First-principles data

WSnO4 (#123), +2.4% biaxial strain in the (110) plane by PBE (remark: doubtful) -> strain energy 18.36 meV/atom
Au5CoSn6 (#164) by PBEsol -> density 11.43 g/cm3, average nearest-neighbour interatomic distance 2.726 Å, unit-cell edge length a 4.231 Å, unit-cell edge length c 16.45 Å, mean bond length between the Co site and its 8 nearest neighbours 2.624 Å
LiAg2 (#10) by PBE -> DOS within ~0.2 eV of EF 0.250 states/eV per atom
ordered Si0.125Ge0.875 (#8), at 1 GPa by GFN1-xTB (tight binding) -> DOS within ~0.2 eV of EF 0.042 states/eV per atom
HfSiO4 (Cmmm), -1.2% biaxial strain in the (100) plane by HSE06@PBE -> computed Eg^dir 3.654 eV
arsenic(III) iodide (#148) by LDA (remark: without LO-TO splitting) -> highest-frequency Γ mode without LO–TO splitting 205 cm⁻¹ [measured: highest zone-centre phonon 216 cm⁻¹ (solid-state vibrational spectra)]
GaInN2 (P3m1) by MACE-MPA-0 (machine-learned potential) -> volume 13.8 Å3/atom
TiSnS4 (#164), on the lattice of HfSnS4 by rev-vdW-DF2 -> orientationally averaged effective hole mass (harmonic average) 0.869 m₀
lead(II) chloride (#156) by r2SCAN+rVV10 -> arithmetic mean of the Voigt and Reuss shear moduli 7.47 GPa, Young's modulus (Voigt–Reuss–Hill average) 19.79 GPa, C11 39.60 GPa, C12 20.35 GPa, C13 16.23 GPa [measured: PbCl2 (orthorhombic, Pnma): shear modulus 10.24 GPa (298 K, Hill average of single-crystal constants, Brillouin scattering elastic constants)]
TiCo (#221) by PBE (remark: not the ground state; doubtful) -> net magnetic moment μ 0.44 μ_B/atom
Mn3Al (#223) by AM05 -> DOS within ~0.2 eV of EF 1.431 states/eV per atom, spin polarisation in the vicinity of the Fermi level 21.61 %, largest local magnetic moment (spin contribution) 0.218 Bohr magnetons
CdSnO2 (#187) by LDA (remark: doubtful: it includes the strain energy of another functional's geometry) -> formation enthalpy -1.25 eV atom⁻¹
scandium arsenate (#82) by revPBE+D3(BJ)-ATM -> C33 25.27 GPa, C44 3.49 GPa, νH 0.258, polycrystalline longitudinal elastic wave velocity vl 2.687 km/s, polycrystalline shear wave velocity 1.535 km/s, elastic Debye temperature θD 185.9 K
TiW2MoS8 (#156) by GFN1-xTB (tight binding) -> volume 17.1 Å3/atom
titania (#29), on the lattice of ZrO2 by HSE06 -> computed energy band gap 3.58 eV [measured: unstrained TiO2 (anatase, I41/amd): band gap 3.26 eV]
NbRu3O8 (#65), -4.5% uniaxial strain along [100] by PBE -> d_max from Ru to its first coordination shell 2.061 Å, mean transverse strain ε_trans 1.809 %
LaYAl2S6 (R32) by SevenNet-l3i5 (machine-learned potential) -> volume 20.3 Å3/atom
Sn3ZnO4, freestanding sheet, +1.5% biaxial strain in its plane by PBE -> computed energy band gap 2.53 eV
sodium peroxide (#189), -0.8% biaxial strain in the (11-20) plane by PBE -> unit-cell edge length a 6.248 Å, unit-cell edge length c 4.472 Å, density 2.553 g/cm3, average nearest-neighbour interatomic distance 1.960 Å, min. Na–1NN distance 2.329 Å, d_max from Na to its first coordination shell 2.485 Å [measured: unstrained NaO (hexagonal, P-62m): a = 6.22, c = 4.47 Å, density 2.6 g/cm³]
Sc3B5Sb8 (#156) by r2SCAN+rVV10 -> DOS within ~0.4 eV of EF 0.513 states/eV per atom
ordered Hg0.5Zn0.5Te (#166) by PBEsol -> volume 24.9 Å3/atom
chromium(III) iodide, freestanding sheet, +3% biaxial strain in its plane by PBEsol -> average nearest-neighbour interatomic distance 2.709 Å, vertical height h between the lowest and highest atoms 3.038 Å, min. Cr–1NN distance 2.709 Å, d_max from Cr to its first coordination shell 2.709 Å
CoCuAl (#216) by PBEsol -> DOS within ~0.2 eV of EF 0.857 states/eV per atom, Fermi-surface average of vF 2.938 10⁵ m/s, largest local magnetic moment (spin contribution) 0.000 Bohr magnetons, spin polarisation in the vicinity of the Fermi level -39.86 %
CsCl-type ruthenium monosilicide by TPSS -> DOS within ~0.2 eV of EF 0.120 states/eV per atom, relative energy vs. the P213 polymorph -32.27 meV/atom
ordered Ba0.5Ca0.5MnO3 (#225) by PET-OMat-S (machine-learned potential) (remark: not the ground state) -> arithmetic mean of the Voigt and Reuss shear moduli 82.25 GPa, Young's modulus (Voigt–Reuss–Hill average) 199.9 GPa, C11 208.2 GPa, C12 71.20 GPa, C44 92.93 GPa, νH 0.215
Zn6S3Se2Te (#156) by Stillinger-Weber (force field) -> arithmetic mean of the Voigt and Reuss shear moduli 35.63 GPa, Young's modulus (Voigt–Reuss–Hill average) 94.93 GPa, C11 157.6 GPa, C12 76.15 GPa, C13 62.86 GPa, C33 134.7 GPa
RbGaCuN2 (P-4m2) by LDA -> unit-cell edge length a 3.656 Å, unit-cell edge length c 6.166 Å, density 4.973 g/cm3, average nearest-neighbour interatomic distance 2.180 Å, min. Ga–1NN distance 1.992 Å, d_max from Ga to its first coordination shell 1.992 Å
AlInB2Sb4 (P-4m2), -2% biaxial strain in the (110) plane by PET-OMat-S (machine-learned potential) -> volume 24.8 Å3/atom
ordered W0.5Mo0.5Si2 (#12) by r2SCAN -> DOS within ~0.2 eV of EF 0.071 states/eV per atom
body-centered cubic potassium metal, at 4 GPa by r2SCAN -> volume 47.3 Å3/atom [measured: K (Im-3m) at ambient pressure: volume 75.62 Å³/atom (diffraction)]
ordered AlSe0.75S0.25 (#156) by LDA -> electron effective mass m* 0.47 m₀
ordered Ba0.5Sr0.5Zr0.5Ti0.5O3 (#25), +4.5% biaxial strain in the (001) plane, other dimensions held by PBEsol -> orientationally averaged effective hole mass (harmonic average) 1.817 m₀, strain energy 57.49 meV/atom, mean in-plane stress σ∥ (positive = tensile) 13.54 GPa